First-principles data

r²SCAN gives Ag3GaSiO5 [P-3m1] a crystal density of 4.68 g/cm³, an energy above the convex hull of competing phases of 282 meV atom⁻¹ and a cohesive energy (E_coh) of 4.27 eV/atom. r²SCAN gives CuAu-type copper gallium selenide a mean atomic volume of 21.8 A^3/atom. Experiment gives CuGaSe2 (I-42d) a volume of 21.76 Å³/atom (293 K, diffraction). r²SCAN predicts that anatase-type stannic oxide has a crystal density of 6.13 g/cm³ and a cohesive energy (E_coh) of 4.76 eV/atom. Measurements on SnO2 (P42/mnm) find a density of 6.95 g/cm³ (298 K). Measurements on SnO2 (tetragonal, P42/mnm) find a cohesive energy of 4.77 eV per atom (atomization enthalpy at 298 K, thermochemical cycle). PET-MAD, harmonic, on a structure that the potential relaxed and DFT didn't gives YCu3O6 [P63mc] a lowest zone-center optical phonon frequency (MLIP, imaginary shown as negative) of 91 cm^-1, a highest Γ-point phonon frequency without LO-TO splitting (machine-learning potential) of 687 cm^-1, a lowest phonon frequency at cell-doubling wavevectors from a machine-learning potential (negative if imaginary) of 61 cm^-1, a frequency of the most unstable phonon mode with a machine-learned interatomic potential (negative, or 0 if all modes are stable) of 0 cm^-1, an upper limit of the phonon spectrum predicted by an ML potential of 696 cm^-1 and a mean phonon frequency ⟨ω⟩ (MLIP) of 369 cm^-1. r2SCAN+rVV10 gives ZnAlPO [P2] (no spin) a formation energy per atom of -1.46 eV/atom. r2SCAN+rVV10 gives cuprous telluride [I4_132] (no spin) a mean atomic volume of 18.3 A^3/atom. r2SCAN+rVV10 predicts that MgPdInSb3 [P3m1] has a formation energy per atom of -0.31 eV/atom. r2SCAN+U predicts that CuNOF4 [Cc] has a maximum local magnetic moment of 1.18 μB, a magnetization of 0.00 T and an energy gain of the FM state over the most stable alternative spin configuration of -132 meV per magnetic atom. r²SCAN predicts that AlGe [Pbca] has a mean atomic volume of 20.2 A^3/atom. r2SCAN+rVV10 predicts that Ge3TaSb23Se43 [R3] has a net spin moment of 0.00 μ_B/atom. r²SCAN predicts that CaAg2HfO4 [P2/c] has a crystal density of 6.74 g/cm³, an energy above the convex hull of competing phases of 16 meV atom⁻¹ and a cohesive energy (E_coh) of 5.52 eV/atom. r²SCAN gives MoGaSi [Fdd2] a formation energy per atom of -0.26 eV/atom. r²SCAN predicts that CaRuO5 [P6_3/mmc] has a formation energy per atom of -1.33 eV/atom. r2SCAN+rVV10 gives AgSnTe2 [R-3m] a formation energy per atom of -0.21 eV/atom. r²SCAN gives LiSr2FeN2 [P4_2/mmc] a shear modulus μ of 36 GPa and a Young's modulus E of 91 GPa. r²SCAN predicts that Y2MoN3 [C2/c] has a crystal density of 6.30 g/cm³, an energy above the convex hull of competing phases of 208 meV atom⁻¹, a cohesive energy (E_coh) of 6.03 eV/atom and an electronic DOS g(EF) of 0.42 per eV per atom.